Relaxed structures from a DFT study of Sn on Pb's site in PbZrO3 (Pbam)

They can include metastable forms and reference structures, such as a clean host or a free molecule. Learned potentials proposed many of the starting structures, and made any amorphous part.

A periodic cell (O48Pb15SnZr16, charge -4), relaxed in r2SCAN with forces of up to 0.20 eV/Å left:
80
Lattice="-5.9157 0 8.2202 5.9157 0 8.2202 0 11.8259 0" pbc="T T T"
O -0.157 8.937 1.933
O -0.018 5.816 2.048
Zr -1.404 7.317 2.066
O 0.235 2.746 2.252
O -0.123 11.718 2.36
Pb -1.257 10.451 3.995
Pb 1.15 1.603 4.095
O -1.502 1.73 4.087
O 1.744 4.133 4.078
Pb 1.83 7.346 4.078
O -1.639 7.712 4.092
O 1.31 9.981 4.098
Pb -1.757 4.179 4.153
O -3.01 5.996 5.785
O 2.944 11.783 5.824
O 2.842 6.036 5.927
O -0.116 11.734 5.866
O -3.017 0.024 5.999
O -0.076 5.813 5.998
O 0.237 2.748 6.117
Zr -1.409 7.357 6.139
Zr 1.525 10.394 6.109
Zr -1.563 1.431 6.163
Zr 1.467 4.443 6.157
Zr -4.393 10.387 6.179
Zr 4.392 1.422 6.343
O -2.605 3.241 6.262
Zr -4.404 4.422 6.292
O -3.091 8.764 6.329
O 3.202 3.133 6.365
O 2.815 8.817 6.41
O -0.086 8.886 6.512
O 3.651 0.9 8.218
O -1.254 1.32 8.216
Pb 1.304 1.591 8.219
Sn -5.129 2.15 8.217
Pb 4.403 4.323 8.218
Pb -1.541 4.438 8.224
O 1.368 4.435 8.215
O -3.8 5.12 8.218
O -1.711 7.086 8.216
O 4.282 7.428 8.218
Pb -4.119 7.513 8.227
Pb 1.784 7.559 8.235
Pb 4.679 10.042 8.227
Pb -1.11 10.249 8.229
O -4.679 10.384 8.215
O 1.221 10.727 8.216
O -0.072 8.873 9.918
O 2.833 8.837 10.014
Zr 4.394 1.428 10.095
O 3.212 3.148 10.068
Zr -4.406 4.42 10.144
O -3.061 8.791 10.086
O -2.592 3.255 10.165
Zr -1.567 1.428 10.269
O 0.247 2.74 10.311
Zr 1.465 4.449 10.276
Zr -1.415 7.356 10.3
Zr -4.392 10.384 10.261
Zr 1.527 10.401 10.327
O -3.038 0.046 10.429
O -0.102 5.791 10.418
O 2.821 6.056 10.494
O -3.036 6.02 10.642
O -0.126 11.729 10.554
O 2.931 11.799 10.614
Pb 1.141 1.61 12.344
O -1.502 1.738 12.342
Pb -1.749 4.172 12.294
O -1.635 7.71 12.343
O 1.308 9.982 12.333
O 1.737 4.138 12.351
Pb 1.833 7.358 12.393
Pb -1.248 10.425 12.461
O -0.108 11.732 14.062
O 0.216 2.766 14.181
O 0.006 5.841 14.385
Zr -1.406 7.317 14.377
O -0.183 8.961 14.485

A periodic cell (O48Pb15SnZr16, charge -3, atomic moments summing to 0.5 μB), relaxed in r2SCAN with forces of up to 0.10 eV/Å left:
80
Lattice="-5.9157 0 8.2202 5.9157 0 8.2202 0 11.8259 0" pbc="T T T"
O 0.157 2.807 1.643
O 0.113 8.676 1.736
Zr 1.403 4.436 2.02
O -0.088 5.783 2.046
Zr -1.471 7.37 2.042
O 0.032 0.104 2.476
Pb 1.528 7.645 3.993
O -1.352 1.88 4.129
O 1.595 4.124 4.083
Pb -1.829 4.528 4.092
O -1.192 7.588 4.082
O 1.189 10.029 4.077
Pb 1.203 1.343 4.154
Pb -1.239 10.268 4.349
O 0.009 0.028 5.825
O 2.824 0.106 5.81
O 3.031 5.82 5.799
O -2.887 5.859 5.872
O -3.071 8.739 5.919
O -2.941 11.78 5.949
O 2.724 8.629 6.046
Zr 4.327 1.44 6.083
Zr 1.431 4.448 6.128
Zr -1.472 7.38 6.141
Zr -1.582 1.459 6.167
O 0.085 5.984 6.23
Zr 1.591 10.326 6.188
O -0.194 9.076 6.32
Zr -4.493 10.399 6.294
O -2.793 3.073 6.401
O 3.1 3.064 6.39
O 0.148 2.864 6.457
O -1.222 1.179 8.219
O 4.614 1.201 8.22
Sn -5.026 1.526 8.206
Pb 1.153 1.554 8.212
Pb -1.775 4.332 8.212
Pb 4.21 4.387 8.206
O -4.111 4.715 8.219
O 1.805 4.818 8.218
O 4 7.06 8.22
Pb 1.59 7.221 8.221
O -1.712 7.424 8.218
Pb -4.32 7.609 8.195
O -3.759 9.945 8.218
Pb -1.296 10.221 8.218
Pb 4.747 10.477 8.212
O 1.284 10.622 8.218
O 0.157 2.856 9.98
O -2.776 3.089 10.046
O 3.116 3.087 10.056
O -0.186 9.07 10.115
Zr -4.5 10.398 10.134
O 0.071 5.973 10.208
Zr -1.582 1.455 10.268
Zr 1.428 4.447 10.303
Zr -1.477 7.382 10.292
Zr 1.587 10.331 10.251
Zr 4.332 1.454 10.352
O 2.729 8.638 10.393
O -3.04 8.77 10.537
O -2.955 11.791 10.485
O 0.005 0.026 10.612
O 2.829 0.111 10.599
O 3.008 5.844 10.648
O -2.901 5.875 10.567
Pb -1.253 10.251 12.078
Pb 1.2 1.344 12.278
O -1.35 1.881 12.309
Pb -1.836 4.515 12.314
O 1.589 4.12 12.351
O -1.181 7.595 12.356
Pb 1.54 7.637 12.418
O 1.193 10.032 12.361
O 0.048 0.12 13.973
Zr 1.408 4.436 14.409
O -0.06 5.809 14.398
Zr -1.474 7.365 14.388
O 0.074 8.715 14.729
O 0.144 2.821 14.795

A periodic cell (O48Pb15SnZr16, charge -3, atomic moments summing to 0.6 μB), relaxed in r2SCAN with forces of up to 0.11 eV/Å left:
80
Lattice="-5.9157 0 8.2202 5.9157 0 8.2202 0 11.8259 0" pbc="T T T"
O -0.031 3.041 1.791
O -0.133 8.984 1.799
Zr 1.426 4.438 2.014
Zr -1.406 7.377 2.027
O 0.038 5.976 2.121
O -0.013 11.753 2.526
Pb -1.662 4.192 4.009
O -1.234 1.807 4.078
O 1.399 4.22 4.07
Pb 1.802 7.272 4.062
O -1.665 7.704 4.086
O 1.433 9.943 4.129
Pb -1.248 10.445 4.126
Pb 1.132 1.502 4.249
O -2.795 11.678 5.746
O -3.053 6.002 5.81
O 0.006 11.808 5.79
O 2.842 6.013 5.89
O 2.982 0.001 6.031
O 3.162 3.17 6.003
O -2.717 3.189 6.111
Zr 1.433 4.434 6.128
O -0.088 5.838 6.143
Zr -1.442 7.361 6.122
Zr 1.561 10.346 6.149
Zr -4.359 10.38 6.09
Zr -1.613 1.465 6.177
Zr 4.467 1.435 6.257
O 0.194 2.749 6.3
O -3.089 8.776 6.419
O -0.144 8.95 6.432
O 2.841 8.798 6.484
Sn -4.808 1.172 8.139
O -1.277 1.182 8.198
Pb 1.273 1.544 8.198
O 3.766 1.855 8.208
Pb 4.21 4.189 8.171
O 1.738 4.447 8.206
Pb -1.683 4.515 8.201
O -4.029 4.777 8.208
O -1.797 6.997 8.202
O 4.165 7.087 8.213
Pb 1.813 7.439 8.189
Pb -4.18 7.475 8.193
Pb -1.182 10.232 8.203
Pb 4.79 10.311 8.2
O -4.593 10.589 8.215
O 1.198 10.672 8.208
O -3.092 8.756 9.996
O 2.815 8.767 9.952
O -0.16 8.965 9.985
Zr 4.488 1.442 10.132
O 0.188 2.747 10.09
Zr -1.602 1.475 10.227
O -2.715 3.192 10.268
Zr 1.437 4.424 10.284
O -0.076 5.841 10.251
Zr -1.434 7.355 10.283
Zr 1.567 10.345 10.257
Zr -4.355 10.352 10.325
O 3.013 11.797 10.39
O 3.109 3.112 10.454
O -3.029 5.996 10.608
O 2.868 5.968 10.559
O -2.829 11.71 10.596
O 0.002 11.812 10.608
Pb 1.14 1.516 12.148
Pb -1.22 10.416 12.247
O -1.248 1.835 12.329
O 1.31 4.205 12.347
Pb 1.809 7.281 12.326
O -1.642 7.691 12.328
O 1.406 9.942 12.281
Pb -1.697 4.229 12.357
O -0.045 11.738 13.83
O -0.006 5.929 14.338
Zr 1.427 4.431 14.389
Zr -1.406 7.379 14.385
O -0.124 8.986 14.62
O 0.041 2.957 14.722

A periodic cell (O48Pb15SnZr16, charge -3, atomic moments summing to 0.6 μB), relaxed in r2SCAN:
80
Lattice="-5.9157 0 8.2202 5.9157 0 8.2202 0 11.8259 0" pbc="T T T"
O -0.195 9.03 1.889
O 0.257 2.77 1.998
Zr -1.438 7.378 2.07
O 0.057 5.981 2.237
O -0.087 11.785 2.464
Pb 1.402 1.538 3.902
Pb 1.788 7.564 3.937
O -1.704 1.801 4.115
O 1.704 4.08 4.101
O -1.648 7.721 4.095
O 1.429 10.082 4.085
Pb -1.13 10.336 4.109
Pb -1.86 4.408 4.163
O -2.953 5.902 5.765
O 3.026 5.844 5.909
O -0.064 11.75 5.877
O -0.021 5.873 6.033
Zr -1.474 1.457 6.109
Zr 1.413 4.423 6.137
Zr -4.367 10.413 6.149
O -2.903 11.79 6.082
O 2.978 11.821 6.075
Zr 4.433 1.422 6.234
Zr -1.397 7.387 6.153
O -0.095 8.928 6.238
Zr 1.547 10.389 6.165
Zr -4.481 4.377 6.273
O -3.161 8.705 6.281
O 3.092 3.059 6.39
O -2.714 3.177 6.384
O 2.813 8.761 6.44
O 0.061 2.929 6.605
O -1.247 1.068 8.231
O 4.693 1.307 8.249
Pb -1.619 4.33 8.189
Pb 4.088 4.298 8.206
O 1.759 4.766 8.219
O -4.21 4.974 8.224
O 4.198 7.088 8.219
O -1.754 7.204 8.209
Pb 1.79 7.457 8.176
Pb -4.224 7.575 8.22
O -4.653 10.422 8.218
Pb -1.263 10.384 8.182
O 1.145 10.606 8.213
Pb 4.741 10.211 8.271
Pb 1.103 1.526 8.402
Sn -4.437 1.71 8.66
O -2.866 3.071 9.772
O 0.038 2.921 10.046
O 3.064 3.056 9.995
O 2.8 8.761 9.951
O -3.274 8.619 10.154
O -0.226 9.056 10.158
Zr -4.308 10.567 10.244
Zr -1.739 1.324 10.299
Zr 4.357 1.448 10.298
Zr 1.398 4.472 10.291
Zr -4.422 4.559 10.28
Zr -1.433 7.383 10.254
Zr 1.528 10.357 10.274
O -2.35 11.16 10.322
O 2.997 11.768 10.317
O 0.035 5.981 10.396
O 0.148 0.144 10.579
O -2.91 5.899 10.632
O 2.977 5.9 10.592
Pb 1.111 1.516 12.312
O -1.462 1.731 12.305
O 1.679 4.119 12.319
O -1.668 7.77 12.333
O 1.38 10.04 12.32
Pb -1.164 10.264 12.254
Pb 1.782 7.346 12.481
Pb -1.643 4.324 12.587
O 0.053 0.056 14.066
O 0.079 5.977 14.144
O -0.089 3.076 14.232
Zr -1.413 7.361 14.374
O -0.173 8.988 14.607

A periodic cell (O96Pb31SnZr32, charge -4), relaxed in r2SCAN:
160
Lattice="0 11.8259 -8.2202 0 -11.8259 -8.2202 -11.8314 0 -8.2202" pbc="T T T"
Zr -10.31 -1.401 -22.625
O -8.939 0.079 -22.437
O -11.63 2.769 -22.412
O -10.509 -1.771 -20.558
Pb -10.689 1.623 -20.595
O -10.151 4.125 -20.577
O -6.019 -0.053 -18.871
O -8.931 0.058 -18.58
Zr -10.314 -1.436 -18.52
Zr -7.468 1.49 -18.502
Zr -10.407 4.459 -18.517
Zr -10.344 -7.384 -18.353
O -11.614 2.783 -18.381
O -8.996 -3.009 -18.258
O -8.658 3.153 -18.279
O -6.039 -2.861 -18.191
Sn -11.062 -9.658 -16.441
Pb -7.466 -7.307 -16.44
O -9.72 -6.663 -16.44
O -7.626 -4.719 -16.441
Pb -10.067 -4.304 -16.44
Pb -7.107 -1.541 -16.438
O -10.679 -1.139 -16.441
O -4.737 -1.032 -16.441
O -2.202 0.762 -16.44
O -7.144 1.285 -16.441
Pb -10.653 1.514 -16.439
Pb -4.63 1.511 -16.439
Pb -7.697 4.402 -16.44
O -10.104 4.699 -16.441
O -7.695 7.059 -16.441
Pb -10.087 7.611 -16.437
O -10.598 10.386 -16.441
O -6.033 -2.866 -14.692
O -3.044 -2.937 -14.708
O -8.991 -3.005 -14.626
Zr -1.53 1.414 -14.583
O -8.655 3.156 -14.6
O -2.7 3.153 -14.569
O -9.012 8.808 -14.611
O -8.536 -8.559 -14.533
Zr -10.343 -7.384 -14.527
O -11.612 2.781 -14.502
Zr -7.468 -10.337 -14.4
Zr -4.468 -7.376 -14.366
Zr -7.334 -4.423 -14.368
Zr -10.313 -1.436 -14.359
Zr -4.388 -1.442 -14.364
Zr -7.468 1.489 -14.378
O -5.66 2.729 -14.403
Zr -10.407 4.459 -14.364
Zr -4.511 4.456 -14.416
Zr -7.342 7.379 -14.383
O -6.02 -6.006 -14.26
O -8.935 0.062 -14.303
O -5.959 5.885 -14.187
O -3.111 -5.756 -14.131
O -0.162 -0.108 -14.084
O -3.065 6.003 -14.139
O -8.934 -5.809 -13.961
O -6.023 -0.056 -14.01
O -3.13 0.113 -14.012
O -8.945 5.997 -14.045
Pb -1.742 4.163 -12.477
Pb -7.726 -7.432 -12.414
Pb -1.178 -1.455 -12.375
Pb -4.678 1.495 -12.435
Pb -4.12 7.345 -12.399
Pb -10.019 7.379 -12.354
O -7.371 -10.021 -12.349
O -4.195 -7.723 -12.334
Pb -4.121 -4.479 -12.256
Pb -10.019 -4.445 -12.3
O -1.696 -4.118 -12.307
O -7.524 -4.044 -12.32
O -4.663 -1.858 -12.326
O -10.507 -1.771 -12.323
Pb -7.138 -1.384 -12.315
Pb -10.693 1.621 -12.284
O -7.376 1.807 -12.313
O -1.495 1.774 -12.344
O -10.151 4.128 -12.304
O -4.196 4.103 -12.328
O -7.526 7.782 -12.341
O -4.662 9.967 -12.335
Pb -7.137 10.442 -12.339
Pb -4.684 -10.327 -12.229
Pb -1.74 -7.663 -12.181
Pb -7.728 4.389 -12.246
O -8.932 6.015 -10.698
O -8.939 -5.834 -10.619
O -6.028 -0.06 -10.634
O -0.104 -0.059 -10.601
O -5.956 -5.938 -10.477
O -3.062 -5.827 -10.525
O -11.634 2.773 -10.47
O -3.102 6.062 -10.535
O -8.934 0.074 -10.446
O -3.067 0.065 -10.391
O -6.014 5.824 -10.401
O -0.054 5.856 -10.449
O -5.663 -9.093 -10.261
O -0.034 -5.99 -10.279
Zr -1.41 -4.478 -10.273
Zr -7.342 -4.447 -10.277
Zr -4.421 -1.454 -10.284
Zr -10.31 -1.402 -10.255
Zr -1.56 1.432 -10.301
Zr -7.467 1.489 -10.262
Zr -4.468 4.449 -10.294
Zr -1.425 7.342 -10.31
Zr -7.333 7.402 -10.292
Zr -4.387 10.384 -10.295
Zr -4.51 -7.37 -10.245
Zr -1.53 -10.413 -10.078
O -2.701 -8.676 -10.092
O -9.018 -3.024 -10.054
O -3.15 -3.037 -10.059
O -0.149 -2.865 -10.071
O -5.682 2.787 -10.08
O -2.713 3.157 -10.066
O -8.538 3.266 -10.13
O -0.15 8.93 -10.142
O -3.05 8.882 -9.956
O -6.07 -2.867 -9.945
Pb -1.535 -7.491 -8.22
O -4.533 -7.29 -8.221
O -1.711 -4.435 -8.22
Pb -4.115 -4.338 -8.215
Pb -1.199 -1.662 -8.217
Pb -7.135 -1.528 -8.218
O -4.754 -1.095 -8.221
O -7.071 1.188 -8.22
O -1.199 1.277 -8.22
Pb -4.69 1.54 -8.221
Pb -1.736 4.335 -8.221
O -4.146 4.697 -8.221
O -1.706 7.102 -8.221
Pb -4.103 7.441 -8.216
Pb -1.251 10.12 -8.217
O -6.064 -2.872 -6.499
O -3.145 -3.033 -6.384
O -0.145 -2.867 -6.372
O -5.679 2.784 -6.359
O -2.711 3.16 -6.375
O -0.144 8.922 -6.302
O -0.035 -5.992 -6.16
Zr -1.409 -4.478 -6.166
Zr -4.42 -1.453 -6.155
O -3.067 0.066 -6.051
Zr -1.561 1.433 -6.14
Zr -1.426 7.341 -6.129
O -0.061 5.849 -5.993
O -6.031 -0.063 -5.809
O -0.105 -0.059 -5.842
O -1.697 -4.117 -4.134
Pb -1.18 -1.454 -4.059
O -1.494 1.774 -4.098
O -0.156 -0.103 -2.362
O -3.121 0.104 -2.431

A periodic cell (O96Pb31SnZr32, charge -3, atomic moments summing to 0.6 μB), relaxed in r2SCAN:
160
Lattice="0 11.8259 -8.2202 0 -11.8259 -8.2202 -11.8314 0 -8.2202" pbc="T T T"
O -8.812 -0.072 -22.397
O -11.776 0.083 -22.127
O -10.531 -1.809 -20.556
O -10.172 4.067 -20.556
Pb -10.575 1.388 -20.493
O -11.811 0.003 -18.882
O -5.885 -0.013 -18.869
O -8.893 0.012 -18.661
O -11.805 -5.928 -18.573
Zr -10.359 -7.367 -18.504
Zr -10.266 -1.495 -18.503
Zr -7.413 1.43 -18.511
Zr -10.394 4.448 -18.491
O -9.026 -3.099 -18.317
O -11.815 8.813 -18.308
O -6.054 -2.829 -18.182
O -11.628 2.806 -18.234
O -5.728 2.835 -18.225
O -8.683 3.035 -18.213
O -11.631 -8.992 -18.101
Pb -10.053 7.622 -16.471
Sn -10.875 -10.234 -16.444
Pb -7.64 -7.458 -16.444
O -10.011 -7 -16.441
O -7.696 -4.731 -16.438
Pb -10.053 -4.439 -16.439
Pb -7.097 -1.576 -16.445
O -10.633 -1.175 -16.439
O -4.744 -1.105 -16.44
O -7.082 1.126 -16.439
O -1.241 1.218 -16.438
Pb -10.568 1.546 -16.447
Pb -4.693 1.554 -16.439
Pb -7.678 4.331 -16.449
O -10.074 4.694 -16.44
O -7.647 7.304 -16.444
O -11.63 -8.991 -14.782
O -6.06 -2.826 -14.684
O -5.721 2.832 -14.652
O -8.674 3.045 -14.66
O -8.683 -8.763 -14.63
O -9.041 -3.109 -14.559
O -11.618 2.796 -14.642
O -2.759 3.092 -14.632
O -11.761 8.754 -14.503
Zr -10.366 10.412 -14.534
Zr -7.466 -10.379 -14.387
Zr -10.36 -7.368 -14.38
Zr -4.472 -7.402 -14.369
Zr -7.324 -4.46 -14.374
O -3.204 -3.22 -14.444
Zr -10.268 -1.492 -14.379
Zr -4.326 -1.478 -14.412
Zr -7.415 1.435 -14.372
Zr -10.397 4.447 -14.395
Zr -4.466 4.452 -14.376
Zr -7.318 7.375 -14.367
O -11.8 -5.924 -14.31
O -5.811 -5.863 -14.325
Zr -1.553 1.484 -14.31
O -5.862 5.926 -14.306
O -9.02 8.675 -14.254
O -8.89 0.01 -14.214
O -8.771 -5.992 -14.073
O -3.026 0.102 -14.096
O -8.808 5.857 -14.058
O -2.881 -6.001 -14.01
O -11.814 -0.003 -13.994
O -5.88 -0.009 -14.009
O -2.898 5.874 -14.028
Pb -10.206 7.597 -12.588
Pb -4.125 -4.368 -12.39
O -7.336 -4.157 -12.355
Pb -10.581 1.4 -12.392
Pb -7.081 10.272 -12.449
Pb -4.708 -10.437 -12.312
O -7.252 -10 -12.334
O -4.284 -7.749 -12.332
Pb -7.719 -7.367 -12.332
Pb -1.742 -7.293 -12.339
O -1.556 -4.153 -12.326
O -10.531 -1.829 -12.321
O -4.575 -1.844 -12.35
Pb -1.129 -1.464 -12.274
Pb -4.714 1.396 -12.349
O -7.239 1.825 -12.327
O -1.313 1.899 -12.31
O -10.172 4.069 -12.326
O -4.284 4.083 -12.326
Pb -7.725 4.47 -12.341
Pb -1.751 4.539 -12.325
Pb -4.153 7.465 -12.266
O -7.264 7.661 -12.306
O -4.58 9.969 -12.31
Pb -7.066 -1.542 -12.229
Pb -10.143 -4.246 -12.138
O -11.773 0.084 -10.77
O -8.793 -5.987 -10.595
O -2.9 -5.953 -10.63
O -5.85 0.023 -10.637
O -8.761 5.827 -10.584
O -2.868 5.814 -10.636
O -8.8 -0.081 -10.486
O -2.893 -0.034 -10.501
O -5.859 -5.898 -10.363
O -9.06 -3.187 -10.379
O -0.001 5.867 -10.434
Zr -4.464 -7.378 -10.286
Zr -7.311 -4.456 -10.296
Zr -1.41 -4.465 -10.281
Zr -4.346 -1.474 -10.269
Zr -7.465 1.448 -10.275
Zr -1.515 1.475 -10.271
Zr -4.472 4.427 -10.289
O -5.797 5.976 -10.318
Zr -7.33 7.37 -10.293
Zr -1.417 7.387 -10.254
O -3.215 8.596 -10.219
Zr -4.325 10.349 -10.248
O -3.145 -3.135 -10.101
O -6.111 -2.768 -10.121
O -0.194 -2.8 -10.057
Zr -10.359 -1.411 -10.134
O -2.76 -8.74 -10.023
O -5.753 2.849 -9.976
O -2.803 3.03 -9.962
O -8.691 3.055 -10.029
Pb -1.71 -7.451 -8.222
O -4.114 -7.04 -8.22
O -1.78 -4.73 -8.219
Pb -4.156 -4.413 -8.217
O -9.642 -1.853 -8.22
Pb -7.185 -1.532 -8.22
Pb -1.188 -1.534 -8.221
O -4.548 -1.216 -8.22
O -7.101 1.11 -8.221
O -1.166 1.096 -8.219
Pb -4.72 1.546 -8.222
Pb -1.746 4.4 -8.227
O -4.099 4.814 -8.217
O -1.797 7.049 -8.218
Pb -4.252 7.344 -8.231
Pb -1.132 10.532 -8.237
O -5.75 2.845 -6.465
O -2.791 3.04 -6.471
O -0.194 -2.8 -6.387
O -3.143 -3.133 -6.336
O -6.102 -2.771 -6.332
Zr -1.41 -4.462 -6.154
Zr -4.347 -1.475 -6.17
Zr -1.514 1.475 -6.169
Zr -1.424 7.383 -6.191
O -0.027 5.84 -5.992
O -2.9 -0.027 -5.935
O -5.858 0.015 -5.803
Pb -1.128 -1.47 -4.165
O -1.532 -4.154 -4.109
O -1.309 1.902 -4.128
O -3.052 0.122 -2.384
Zr -1.557 1.473 -2.129

A periodic cell (O48Pb15SnZr16, charge -4), relaxed in r2SCAN with forces of up to 0.14 eV/Å left:
80
Lattice="-5.9157 0 8.2202 5.9157 0 8.2202 0 11.8259 0" pbc="T T T"
O -0.22 9.069 1.766
Zr -1.372 1.426 1.979
O -0.227 3.241 2.014
Zr 1.433 4.457 2.015
Zr -1.416 7.379 2.04
Zr 1.494 10.376 2.131
O 0.137 6.106 2.207
O -0.004 11.775 2.732
Pb -1.595 4.201 3.844
Pb 1.783 7.387 3.977
O -1.247 1.816 4.145
O 1.408 4.25 4.129
O -1.657 7.587 4.113
O 1.386 9.916 4.169
Pb -1.288 10.409 4.216
Pb 1.121 1.494 4.336
O -2.783 11.637 5.696
O 0.017 11.804 5.855
O 3.119 3.079 6.017
O 2.913 5.915 6.026
O -2.941 5.828 6.085
O 3.014 11.748 6.069
Zr -1.654 1.446 6.196
O -2.822 3.09 6.23
Zr 1.418 4.477 6.151
Zr -1.49 7.381 6.155
O -3.22 8.694 6.196
Zr 1.533 10.312 6.173
O -0.068 5.879 6.316
O 0.137 2.781 6.364
O 2.746 8.685 6.392
O -0.214 8.981 6.399
Pb -1.805 4.575 7.934
Sn -4.904 1.02 8.102
Pb 4.217 4.123 8.142
O -1.317 1.154 8.214
Pb 1.268 1.699 8.234
O 3.931 1.776 8.216
O 1.74 4.288 8.236
O -4.177 4.662 8.244
O -1.831 7.26 8.25
Pb 1.788 7.429 8.212
Pb -4.254 7.729 8.17
Pb -1.212 10.265 8.247
Pb 4.585 10.415 8.179
O 1.214 10.525 8.239
O 4.134 7.152 8.256
O -4.171 10.261 8.292
O 0.133 2.779 10.079
O -0.253 9.028 10.098
Zr -1.625 1.5 10.232
O 0.024 5.933 10.2
O 2.66 8.614 10.188
O -2.854 3.099 10.312
Zr 1.442 4.459 10.324
Zr -1.437 7.328 10.3
O -3.227 8.634 10.337
Zr 1.564 10.37 10.278
O 3.077 11.743 10.417
O 2.999 2.964 10.502
O 3.016 5.794 10.482
O 0.02 0 10.559
O -2.948 5.892 10.628
O -2.851 11.707 10.587
Pb 1.178 1.552 12.096
Pb -1.24 10.357 12.15
O -1.287 1.89 12.293
Pb -1.801 4.271 12.332
O 1.34 9.941 12.304
O 1.22 4.186 12.368
O -1.532 7.592 12.379
Pb 1.792 7.603 12.386
O -0.081 11.801 13.569
Zr -1.482 1.412 14.354
Zr 1.38 4.421 14.395
O -0.008 5.933 14.418
Zr -1.431 7.376 14.42
Zr 1.423 10.551 14.412
O -0.188 9.072 14.719
O 0.098 2.786 14.802

A periodic cell (O48Pb15SnZr16, charge -4), relaxed in r2SCAN with forces of up to 0.20 eV/Å left:
80
Lattice="-5.9157 0 8.2202 5.9157 0 8.2202 0 11.8259 0" pbc="T T T"
O 0.181 2.872 1.594
Zr 1.462 4.499 2.034
O -0.101 8.945 2.047
O -0.024 5.855 2.12
Zr -1.397 7.403 2.077
Zr -1.475 1.484 2.211
O 0.022 11.787 2.355
O -2.281 1.122 4.071
O 1.614 4.127 4.099
Pb -1.764 4.587 4.126
Pb 1.821 7.605 4.098
Pb -1.161 10.37 4.081
Pb 1.095 1.644 4.154
O -1.519 7.55 4.164
O 1.374 10.044 4.154
O 0.007 11.82 5.722
O 3.035 5.833 5.848
O -2.891 5.825 5.864
Zr -1.512 1.48 5.97
O 2.775 8.65 6.031
Zr 4.329 1.444 6.131
O -0.041 5.839 6.079
Zr 1.457 4.502 6.183
Zr -1.395 7.387 6.209
O -3.156 8.652 6.21
Zr -4.393 10.414 6.188
O 0.196 2.82 6.338
O -2.756 3.067 6.283
Zr 1.491 10.361 6.279
O -2.769 11.616 6.31
O 3.147 3.052 6.435
O -0.113 8.959 6.416
O 3.112 11.641 6.365
Pb -1.771 4.305 8.137
O 4.758 1.226 8.236
O -1.22 1.275 8.188
Pb 1.197 1.619 8.215
Sn -4.976 1.676 8.174
O 1.723 4.537 8.24
O -4.1 4.658 8.201
O -1.837 7.104 8.225
O 4.228 7.386 8.217
Pb -4.217 7.694 8.233
Pb 1.814 7.846 8.221
O -4.438 10.162 8.243
Pb 4.293 10.408 8.237
Pb -1.499 10.632 8.181
O 0.813 11.066 8.177
Pb 4.138 4.299 8.268
O 3.097 11.662 10.001
O 0.203 2.8 10.141
O -2.739 3.109 10.111
O 3.185 3.061 10.107
O -0.092 8.951 10.101
Zr 1.518 10.389 10.088
Zr -1.394 7.379 10.235
O -3.147 8.659 10.236
Zr -1.538 1.481 10.286
Zr 1.431 4.491 10.285
Zr -4.379 10.401 10.314
O -2.77 11.666 10.262
O -0.066 5.824 10.408
O 2.813 8.678 10.435
O 0.061 0.034 10.635
O 3.02 5.838 10.597
O -2.917 5.861 10.598
Pb 1.209 1.517 12.278
O 1.616 4.088 12.337
Pb -1.809 4.502 12.257
O -1.532 7.611 12.282
Pb 1.832 7.646 12.339
O 1.404 10.139 12.289
Pb -1.025 10.268 12.303
O -1.359 1.767 12.355
O 0.073 0.038 14.128
O 0.005 5.891 14.303
Zr 1.443 4.491 14.363
Zr -1.404 7.385 14.36
O -0.118 8.969 14.352
O 0.158 2.844 14.738

A periodic cell (O48Pb15SnZr16, charge -3, net moment 1 μB), relaxed in HSE06:
80
Lattice="-5.9157 0 8.2202 5.9157 0 8.2202 0 11.8259 0" pbc="T T T"
O 0.144 2.827 1.663
O 0.123 8.677 1.772
Zr 1.393 4.446 2.024
O -0.075 5.799 2.038
Zr -1.457 7.367 2.045
O 0.039 0.103 2.468
Pb 1.577 7.693 3.969
O -1.35 1.846 4.13
O 1.606 4.157 4.085
Pb -1.875 4.54 4.087
O -1.251 7.553 4.084
O 1.208 10.039 4.081
Pb 1.161 1.321 4.166
Pb -1.197 10.265 4.372
O 0.009 0.023 5.832
O 2.826 0.106 5.832
O 3.035 5.816 5.842
O -2.878 5.849 5.902
O -3.069 8.741 5.943
O -2.942 11.78 5.978
Zr 4.318 1.441 6.081
Zr 1.421 4.451 6.126
Zr -1.463 7.363 6.145
O 2.739 8.645 6.051
Zr -1.595 1.449 6.166
O 0.082 5.971 6.237
Zr 1.611 10.327 6.2
O -0.195 9.07 6.289
Zr -4.497 10.412 6.302
O 0.156 2.864 6.448
O -2.798 3.06 6.389
O 3.106 3.06 6.374
O -1.224 1.222 8.219
O 4.614 1.218 8.22
Sn -5.046 1.579 8.209
Pb 1.11 1.576 8.215
Pb -1.822 4.297 8.213
Pb 4.175 4.385 8.206
O -4.125 4.664 8.219
O 1.802 4.794 8.218
O 4.02 7.092 8.22
Pb 1.647 7.199 8.216
O -1.695 7.466 8.218
Pb -4.302 7.643 8.194
O -3.771 9.942 8.218
Pb -1.281 10.167 8.217
Pb 4.763 10.504 8.208
O 1.266 10.564 8.217
O 0.161 2.858 9.991
O -2.787 3.07 10.058
O 3.116 3.077 10.07
O -0.187 9.065 10.147
Zr -4.504 10.409 10.127
O 0.071 5.963 10.201
Zr 1.606 10.332 10.237
Zr -1.597 1.446 10.269
Zr 1.418 4.451 10.307
Zr -1.466 7.363 10.288
Zr 4.322 1.453 10.355
O 2.744 8.654 10.389
O -2.89 5.862 10.539
O -3.042 8.767 10.51
O -2.953 11.787 10.457
O 0.007 0.022 10.604
O 2.837 0.103 10.574
O 3.016 5.834 10.607
Pb -1.214 10.244 12.055
Pb 1.158 1.326 12.267
O -1.347 1.848 12.308
Pb -1.881 4.527 12.323
O 1.6 4.154 12.35
O -1.239 7.561 12.353
Pb 1.592 7.686 12.437
O 1.211 10.041 12.357
O 0.055 0.122 13.976
Zr 1.397 4.448 14.406
O -0.052 5.821 14.405
Zr -1.459 7.363 14.384
O 0.086 8.713 14.696
O 0.135 2.84 14.779
